A neutral scandium vacancy (VSc) in LiScTl2F6 (space group Fm-3m) (40-atom simulation cell, with respect to the elemental phases) was studied in MACE-MPA-0 (machine-learned potential), where its formation energy equals 11.59 eV.
Ti6CrIr5 (space group Cmmm) was studied in PET-OMat-S (machine-learned potential), where its θD from the mean sound velocity equals 304.3 K.
Within HSE06, a (010)-oriented Ca7Pd2Au2 surface (space group Imm2) (22.9 Å thick layer) is found to have an E_vac − EF of 3.04 eV.
Within optB88-vdW, bismuth on the tungsten site (BiW) in tungsten hemiboride (space group I4/mcm) (substitution level 1/16) (remark: doubtful: it includes the strain energy of another functional's geometry) is found to have a ΔE_sub of 6.09 eV.
Within PBEsol, Fe2Pd8Al (space group C2/m) (remark: without LO-TO splitting) is found to have a highest Γ-point phonon frequency of 266 cm-1.
a (100)-oriented ordered In0.25Ga0.75N surface (space group I-42m) (4.6 Å thick layer) was studied in HISS, where its computed minimum direct band gap equals 1.667 eV. In the lab, In0.25Ga0.75N (alloy, wurtzite, P63mc) shows a band gap of 2.71 eV (film, spectroscopic ellipsometry).
ordered Hf0.5Zr0.5Ga (space group I4_1md) was studied in MACE-MPA-0 (machine-learned potential), where its elastic constant C44 equals 51.79 GPa, its VRH Poisson's ratio equals 0.255, its polycrystalline longitudinal elastic wave velocity vl equals 4.613 km s⁻¹, its S-wave velocity of the polycrystalline material equals 2.647 km s⁻¹ and its θD from the mean sound velocity equals 328.5 K.
Within vdW-DF2, Pt substituting for Au in Nb6RhAu (space group Pm-3) (1 in 4) (remark: doubtful: it includes the strain energy of another functional's geometry) is found to have a ΔE_sub of -1.30 eV.
a (10-10)-oriented Zr3PtCu2Al3 surface (space group P-62m) (22.7 Å thick layer) was studied in PBEsol, where its E_vac − EF equals 3.41 eV.
RuRhTe4 (space group P21/c) was studied in r2SCAN, where its DOS within ~0.4 eV of EF equals 0.506 states/eV per atom.
Within HSE06, a (100)-oriented Pd7ZnSb2As2 surface (space group I4/mmm) (8.0 Å thick layer) (remark: doubtful: it includes the strain energy of another functional's geometry) is found to have a surface energy of 0.83 J m-2.
a (110)-oriented Hf2CuGa surface (space group Fm-3m) (6.9 Å thick layer) was studied in r2SCAN, where its computed Eg equals 0.00 eV.
Ni23AsSi8 (space group P4/mmm) was studied in r2SCAN, where its DOS within ~0.4 eV of EF equals 0.569 states/eV per atom.
Within PBEsol, SrLaRh2N2 (space group P-4m2) is found to have a DOS within ~0.4 eV of EF of 0.390 states/eV per atom.
cubic barium zirconium oxide was studied in r2SCAN0, where its computed largest eigenvalue gap in the neighborhood of the Fermi level equals 5.857 eV and its computed HOMO-LUMO energy gap ΔEHL equals 5.857 eV. When it is measured, the band gap is 5.3 eV (cubic perovskite).
Lithium on the indium site (LiIn) in φ-AgIn2 (space group I4/mcm) (substitution level 1/16) was studied in r2SCAN, where its DOS within ~0.4 eV of EF equals 0.367 states/eV per atom.